We ran PET-OMat-S (machine-learned potential) on TiRu4Al3 (P4/mmm) and found that its elastic constant C44 is 101.5 GPa, its Poisson's ratio (Hill average) is 0.295, its longitudinal speed of sound in a polycrystal is 6.388 km/s, its transverse speed of sound in a polycrystal is 3.445 km/s and its elastic Debye temperature is 476.7 K.

We ran PBEsol on tetragonal RbKCs2S2 (P-4m2, #115) and found that its formation energy is -1.05 eV per atom.

When MoSbF6 (R-3) is calculated with PBEsol0 (remark: doubtful: it relaxed to a cell whose proportions differ from the given one's by over 8%), the volume is 17.4 Å³ per atom.

When hexagonal Pt2B (P63/mmc, #194) is calculated with r2SCAN, the density of states within about 0.2 eV of the Fermi level is 0.541 states/eV per atom, the Drude plasma energy (mean over directions) is 5.993 eV, the Drude plasma energy (in the basal plane) is 6.134 eV, the Drude plasma energy (along c) is 5.702 eV, the resistivity times mean free path, ρλ (mean over directions) is 8.454 10⁻¹⁶ Ω m² and the resistivity times mean free path, ρλ (in the basal plane) is 7.899 10⁻¹⁶ Ω m².

We ran PBEsol on orthorhombic TaZrCo4Si4 (Cmmm, #65) and found that its longitudinal speed of sound in a polycrystal is 6.817 km/s, its transverse speed of sound in a polycrystal is 3.844 km/s and its elastic Debye temperature is 544.9 K.

We ran PBEsol on tetragonal Ir2BaSi2 (I4/mmm, #139) and found that its resistivity from phonons at 300 K (in the basal plane) is 27.81 μΩ cm, its resistivity from phonons at 300 K (along c) is 11.16 μΩ cm, its electron-phonon coupling constant λ is 0.189 and its electrons' mean free path at 300 K is 14.45 nm.

When L-SbOF (Pnma) is calculated with B1WC, the calculated band gap is 4.19 eV.

When cubic Zn7Zr (Fm-3m, #225) is calculated with r2SCAN, the density of states within about 0.2 eV of the Fermi level is 0.524 states/eV per atom.

We ran HSE06 on tetragonal WHf4 (I4/m, #87) and found that its formation energy is 0.12 eV per atom.

When orthorhombic RuTi2Si2 (Immm, #71) (-0.8% biaxial strain in the (001) plane) is calculated with TM, the volume is 14.4 Å³ per atom.

When trigonal ordered PbS0.8Te0.2 (P3m1, #156) is calculated with MACE-MPA-0 (machine-learned potential) (remark: without LO-TO splitting), the highest zone-center phonon frequency is 249 cm⁻¹.

When monoclinic In2AlMgSr2 (Cm, #8) is calculated with r2SCAN, the lowest optical phonon at the zone centre (negative if imaginary) is 64.80 cm⁻¹.

When tetragonal ZnNbZr (I4mm, #107) is calculated with PET-MAD-S 1.6 (machine-learned potential), the lowest optical phonon at the zone centre (negative if imaginary) is 125.3 cm⁻¹.

We ran r2SCAN+D3(BJ) on orthorhombic SnNa2GeTe4 (Fmm2, #42) (remark: doubtful: it includes the strain energy of another functional's geometry) and found that its formation energy is -0.45 eV per atom.

When orthorhombic InBiSrBaS5 (Cmc21, #36) is calculated with r2SCAN, the formation energy is -1.49 eV per atom.

When rhombohedral InCsS2 (R-3m, #166) is calculated with LDA, the formation energy is -1.01 eV per atom.

We ran r2SCAN on LaPt2Al2 (P4/mmm) and found that its lowest optical phonon at the zone centre (negative if imaginary) is 90.42 cm⁻¹, its resistivity from phonons at 300 K (in the basal plane) is 18.44 μΩ cm, its resistivity from phonons at 300 K (along c) is 62.70 μΩ cm, its electron-phonon coupling constant λ is 0.732 and its electrons' mean free path at 300 K is 4.635 nm.

When tetragonal CuRh2Hf (P4/mmm, #123) is calculated with RPA@PBEsol (remark: doubtful: it includes the strain energy of another functional's geometry), the formation energy is -0.67 eV per atom.

When hexagonal SnTi2 (P63/mmc, #194) is calculated with MACE-MPA-0 (machine-learned potential), the volume is 18.2 Å³ per atom. Experimentally, it has a volume of 17.81 Å³/atom (diffraction).

We ran LDA on LiNaO (P4/nmm) and found that its formation energy is -1.52 eV per atom.

We ran PBEsol on PbF2 (P42/mnm) and found that its lowest optical phonon at the zone centre (negative if imaginary) is 33.01 cm⁻¹.

When monoclinic hafnium trisulfide (HfS3) (P21/m, #11) (-4.5% uniaxial strain along [010]) is calculated with DD-PBE0, the calculated smallest direct gap is 1.435 eV. As measured, HfS3 (monoclinic ZrSe3-type, P21/m) has a smallest direct gap of 2.3 eV (nanostructure, UV-vis-NIR absorption).

When orthorhombic MgAu2SrGe (Imm2, #44) is calculated with HSE06, the calculated band gap is 0.00 eV.

When MgCeSn (I4/mmm) is calculated with r2SCAN, the bulk modulus is 53 GPa.

We ran DD-RSH-CAM on trigonal AlYN2 (P3m1, #156) (-1.5% biaxial strain in the (10-10) plane, other dimensions held) and found that its calculated band gap is 3.22 eV.

When cubic TaTlBa2O6 (Fm-3m, #225) (+0.8% uniaxial strain along [001]) is calculated with HSE06, the density is 8.422 g/cm³, the mean distance to the nearest neighbour is 2.201 Å, the shortest distance from O to its first shell of neighbours is 1.978 Å, the longest distance from O to its first shell of neighbours is 2.252 Å and the mean transverse strain is -0.241 %.

When Cu2Sb-type manganese aluminum germanide (+2% biaxial strain in the (110) plane) is calculated with rev-vdW-DF2, the density of states within about 0.2 eV of the Fermi level is 0.598 states/eV per atom, the spin polarisation near the Fermi level is -22.00 %, the largest spin moment on one atom is 1.979 μB, the energy relative to the unstrained cell is 9.265 meV/atom and the mean in-plane stress, positive in tension is 4.839 GPa. Experiment gives unstrained MnAlGe (P4/nmm) an ordered moment of 1.4 μB (powder, for Mn, neutron diffraction).

We ran PBEsol on tetragonal NiPd5 (P4/mmm, #123) (remark: without LO-TO splitting) and found that its highest zone-center phonon frequency is 246 cm⁻¹.

We ran DSH on tetragonal Mg2NF (I41/amd, #141) (at 10 GPa) and found that its calculated smallest direct gap is 5.148 eV.

When WC-type molybdenum mononitride (P-6m2, #187) is calculated with PBEsol, the lowest optical phonon at the zone centre (negative if imaginary) is 506.2 cm⁻¹.

When trigonal HgAcO6I (P312, #149) (+3% biaxial strain in the (10-10) plane, other dimensions held) is calculated with DD-RSH-CAM, the calculated band gap is 4.42 eV.

When orthorhombic-II hafnium oxide is calculated with r2SCAN+D3(BJ) (remark: doubtful: it includes the strain energy of another functional's geometry), the formation energy is -3.74 eV per atom. When HfO2 (phase not stated) is measured, the formation enthalpy is -1140 kJ/mol, or -3.94 eV/atom (298 K).